Calculations on Sc2B3N5 (space group Imm2, no. 44) with HSE06 hybrid DFT yield a calculated Eg^dir of 0.605 eV.
Calculations on Cs2SeF2Cl4 (space group I4/mmm, no. 139) with HSE06 hybrid DFT yield a calculated Eg^dir of 3.792 eV and a mh* (harmonic average over directions) of 2.029 mₑ.
Calculations on Al5P2AsSb2 (space group R3m) with HSE06 hybrid DFT yield a calculated Eg^dir of 1.166 eV and a mh* (harmonic average over directions) of 0.292 mₑ.
With B3LYP, we obtain for tetradymite (Bi2Te2S) (shear strain of +1.2% between the [11-20] and [0001] directions) a calculated Eg^dir of 1.152 eV. Measurements on unstrained Bi2Te2S (R-3m) find a band gap of 0.22 eV (polycrystal, from the Seebeck coefficient against temperature).
With HISS, we obtain for CH2N4 (space group P1, no. 1) (at a pressure of 6 GPa) a calculated Eg^dir of 7.030 eV.
With M05-2X, we obtain for 1T-platinum(IV) sulfide a calculated Eg^dir of 3.806 eV.
With HSE06+D3, we obtain for As2SSe2 (space group R-3m, no. 166) a calculated Eg^dir of 0.961 eV.
Calculations on CaRhO6Br (space group P312) with r2SCAN meta-GGA yield a calculated Eg^dir of 1.123 eV.
With r2SCAN meta-GGA, we obtain for aurous sulfide (Au2S) (space group Pn-3m, no. 224) (uniaxial [111] strain of +0.8%) a calculated Eg^dir of 2.430 eV.
With r2SCAN meta-GGA, we obtain for CaAsPN4 (space group Cc) a calculated Eg^dir of 3.821 eV.
Calculations on Li2Na4PSb (space group Amm2, no. 38) with HSE12s yield a calculated Eg^dir of 1.373 eV and a mh* (harmonic average over directions) of 0.641 mₑ.
With DFT-LDA, we obtain for PtHf2Se3Te3 (space group Cm, no. 8) (uniaxial [010] strain of -3%) (remark: doubtful: the gap is so narrow that the bands may be crossed or inverted) a calculated Eg^dir of 0.101 eV.
Calculations on elpasolite caesium silver bismuth chloride (under biaxial strain of -2.4% in the (001) plane, other dimensions fixed) with r2SCAN meta-GGA yield a calculated Eg^dir of 3.110 eV.
With r2SCANh, we obtain for RhBiI6 (space group C2, no. 5) a calculated Eg^dir of 2.054 eV.
With HSE06 hybrid DFT, we obtain for Pb5SrTe6 (space group C2/m, no. 12) (+4.5% equibiaxial strain in (010)) a calculated Eg^dir of 1.492 eV.
Calculations on AlRbSi (space group P-6m2, no. 187) (fixed CsAlSi cell) with HSE06 hybrid DFT yield a calculated Eg^dir of 0.791 eV.